First-principles data

Ge2Bi2STe4 (Cm) by DFT-r2SCAN -> atomic volume 33.0 Å3/atom
IrPt₇Si₈ (iridium platinum silicide) (Pm), (100) plane strained biaxially by -1.5% by DFT-PBE -> electronic DOS in a window of about ±0.4 eV centered on the Fermi energy 0.239 states/eV per atom, total energy per atom referenced to zero strain 6.738 meV per atom, average in-plane normal stress (+ tensile, − compressive) -4.887 GPa
MnBi₂S₄ (manganese bismuth sulfide), free-standing 2D crystal by DFT-PBEsol -> lowest ω_opt(Γ) (< 0 if imaginary) 31.77 cm-1
ZrNbSi₄ (zirconium niobium silicide) (F222) by DFT-PBE -> calculated VBM–CBM gap 0.00 eV
AlB5N6 (P-62m), -1.5% uniaxial strain along [1-100] by HSE06@PBE -> calculated direct gap Eg,dir 5.244 eV
W₃MoO₁₂ (tungsten molybdenum oxide) (P4), (001) in-plane biaxial strain of -3%, no out-of-plane cell relaxation by PET-OMAD-S (machine-learned potential) -> lowest ω_opt(Γ) (< 0 if imaginary) -52.27 cm-1
GeO₄Si (Cmmm), +2.4% [001] uniaxial strain, lateral dimensions fixed by rigid-ion Morse (force field) (remark: without LO-TO splitting) -> maximum zone-center phonon frequency (no LO-TO splitting) 974 cm-1
ScTl₂GaSe₄ (scandium thallium gallium selenide) (P2/m) by PET-OMat-S (machine-learned potential) -> atomic volume 26.3 Å3/atom
MgO₃Si (R3c) by rigid-ion Morse (force field) -> atomic volume 8.9 Å3/atom; vs experiment: MgO3Si (Pbca): volume = 10.41 Å³/atom (diffraction)
HfSn3Se8 (Cmmm) by DFT-PBEsol -> heat of formation -0.35 eV/atom
elpasolite-type AgCs₂F₆In by DFT-PBEsol (remark: doubtful) -> reciprocal of the direction-averaged inverse hole effective mass 1.906 m_0
BiSbSe₂Te, free-standing 2D crystal, in-plane εxx = εyy = -2% by PBE0@PBE -> ionization energy 6.09 eV
1T-PtSe₂ (P3̄m1), uniaxially strained by +2.4% along [11̄00] by r2SCAN+D3(BJ)-ATM (remark: doubtful: it relaxed to a cell whose proportions differ from the given one's by over 8%) -> electronic DOS in a window of about ±0.2 eV centered on the Fermi energy 0.116 states/eV per atom, total energy per atom referenced to zero strain 4.827 meV per atom, uniaxial stress (+ tensile, − compressive) 2.981 GPa
GaSeTeTl (Fmmm) by PET-OMAD-S (machine-learned potential) -> heat of formation -0.42 eV/atom
InGaAlP₃ (indium gallium aluminum phosphide) (C222₁) by PW91 (remark: doubtful: it includes the strain energy of another functional's geometry) -> heat of formation -0.42 eV/atom
Ca2N (R-3m) by DFT-PBEsol -> electronic DOS in a window of about ±0.2 eV centered on the Fermi energy 0.296 states/eV per atom, mean carrier speed at the Fermi energy 4.635 10⁵ m/s, unscreened plasma energy averaged over polarisation directions 2.682 eV, intraband plasma frequency ωp (E ∥ ab) 3.215 eV, ħω_p,c 0.954 eV, (ρλ)_avg over directions 31.65 10⁻¹⁶ Ω m²; vs experiment: plasma energy = 2.78 eV (Drude-Lorentz fit to reflectivity)
TaSiC2 (Pm) by DFT (LDA) -> minimum distance from Si to its nearest neighbors 1.849 Å, first-shell Si bond distance (max.) 1.970 Å
Zr3GeO8 (Pmm2) by DFT (LDA) (remark: doubtful) -> reciprocal of the direction-averaged inverse hole effective mass 1.905 m_0
beta-SSn, uniaxially strained by -1.6% along [001] by rev-vdW-DF2 -> a-axis lattice constant 4.118 Å, b-axis lattice constant 11.54 Å, c lattice constant 4.036 Å, crystal density 5.222 g/cm³, avg. NN distance rNN 2.607 Å, minimum distance from S to its nearest neighbors 2.607 Å; vs experiment: unstrained SSn (Pnma): density = 5.08 g/cm³ (288 to 298 K)
Ta₂O₅ (tantalum oxide) (Cmmm), uniaxially strained by +2% along [010] by HSE06@PBE -> calculated VBM–CBM gap 4.01 eV; vs experiment: unstrained Ta2O5 (phase not stated): band gap = 4.2 eV (300 K)
BiIn₂GaSe₆ (bismuth indium gallium selenide) (R3) by HSE06@PBE -> calculated direct gap Eg,dir 1.492 eV
strontianite (SrCO3) (Pnma), on the lattice of CaCO3 by DFT-PBE -> calculated VBM–CBM gap 4.64 eV
Ga8P7As (Cm) by HSE06@PBE -> calculated VBM–CBM gap 1.30 eV
In₃SSe₂, free-standing 2D crystal, in-plane εxx = εyy = +1% by PBEsol+D3(BJ) (remark: doubtful) -> ionization energy 5.93 eV